We ran DFT-LDA on Ti₃Sr₂BaO₉ (space group P3̄m1) and found that its calculated E_gap is 1.78 eV.

We ran SevenNet-l3i5 (machine-learned potential) on Ir₃Si (space group Pm3̄m) and found that its bulk modulus K is 346 GPa.

We ran DFT (PBE) on ScGa2AlO6 (space group R3) (+1.5% biaxial strain in the (0001) plane) and found that its average in-plane stress (tensile positive) is 6.085 GPa.

We ran rVV10 on TlPbI3 (space group Pm-3m) (at 2 GPa) and found that its mean atomic volume is 45.6 Å3/atom. In the lab, TlPbI3 (Cmcm) at ambient pressure shows a volume of 40.81 Å³/atom (diffraction).